PET-OMat-S (machine-learned potential) predicts that Zr₃InN [No. 221] (-2% [001] uniaxial strain) has a volume of 18 Å³ per atom.
r2SCAN meta-GGA predicts that Sr₂AlTaO₆ [No. 123] (P4/mmm-type order, 67% pairs of dissimilar atoms) has a volume of 12 Å³ per atom.
vdW-DF-cx gives CaAgPb₂ [No. 129] a volume of 26 Å³ per atom.
DFT-LDA predicts that K₂ScH₅ [No. 123] has a volume of 18 Å³ per atom.
r2SCAN+D3(BJ) gives TiMoS2Se2 [P3m1] (+1.5% uniaxial strain along [11-20]) a volume of 20 Å³ per atom.
r2SCAN+D3(BJ) predicts that AgTe₂O₅ [No. 15] ((001) plane strained biaxially by -0.8%) has a volume of 15 Å³ per atom.
MACE-MPA-0 (machine-learned potential) gives Sr₂Pd₃CuBi₄ [No. 115] (-2.4% [100] uniaxial strain) a volume of 26 Å³ per atom.
r2SCAN meta-GGA gives Na₂Ta₂Se₃S [No. 156] ((0001) plane strained biaxially by +2%) a volume of 20 Å³ per atom.
HSE06 hybrid DFT predicts that HfTiNbSn [No. 99] ((001) plane strained biaxially by -1.6%) has a volume of 19 Å³ per atom.
r2SCAN meta-GGA predicts that La₂Ir₃RhGe₄ [No. 115] (at a pressure of 5 GPa) has a volume of 18 Å³ per atom.
r2SCAN+D3(BJ) predicts that AsS [No. 15] (at a pressure of 4.5 GPa) has a volume of 21 Å³ per atom. In experiments on AsS (P21/c) at ambient pressure, the volume is 25.12 Å³/atom (293 K, diffraction).
r2SCAN+rVV10 gives NbW₃Se₅Te₃ [No. 156] (-3% [0001] uniaxial strain) a volume of 22 Å³ per atom.